α-ThSi2-type LaSi2 (I41/amd): calculated and measured properties

Superconducting temperature
- calculated, r2SCAN, by Allen and Dynes formula: 2.3 K
- calculated, isotropic Eliashberg theory in r2SCAN: 1.9 K
- calculated, r2SCAN, by McMillan's formula: 2.2 K
- calculated, anisotropic Eliashberg theory in PBEsol: 2.2 K
- calculated, isotropic Eliashberg theory in PBEsol: 2.2 K
- calculated, DFT (r2SCAN): 1.9 K
- measured: 2.3 K (from the heat capacity)

Density
- calculated, DFT-PBE: 4.967 g/cm³
- calculated, vdW-DF-cx: 5.09 g/cm³
- calculated, DFT (r2SCAN): 4.94 g/cm³
- calculated, DFT-PBEsol: 5.135 g/cm³
- measured: 5.14 g/cm³ (X-ray)
- measured: 5 g/cm³ (tetragonal, ThSi2 type)

Band gap
- calculated, rVV10+SOC: 0.00 eV
- calculated, HSE06 with spin-orbit coupling, on the HSE06 structure: 0.00 eV
- calculated, B3LYP: 0.00 eV
- calculated, r2SCAN+rVV10: 0.00 eV
- calculated, DFT (r2SCAN): 0.00 eV
- calculated, AM05: 0.00 eV
- calculated, hybrid DFT (HSE06): 0.00 eV
- calculated, revPBE+D3: 0.00 eV
- calculated, DFT-PBEsol: 0.00 eV
- calculated, rev-vdW-DF2: 0.00 eV
- calculated, vdW-DF-cx: 0.00 eV
- calculated, r2SCAN-L: 0.00 eV
- calculated, DFT (LDA): 0.00 eV
- calculated, HSEsol: 0.00 eV
- measured: 0 eV (a metal, no gap)